Simulation summary

| Formula | Symmetry | measured | Method | Volume [Å³ per atom] |
|---|---|---|---|---|
| VRu | P2/m | VRu (Pm-3m): volume 13.37 Å³/atom (diffraction) | r2SCAN meta-GGA | 13.4 |
| C4H10Cl4NbS2 | P21 | - | r2SCAN+rVV10 | 13.8 |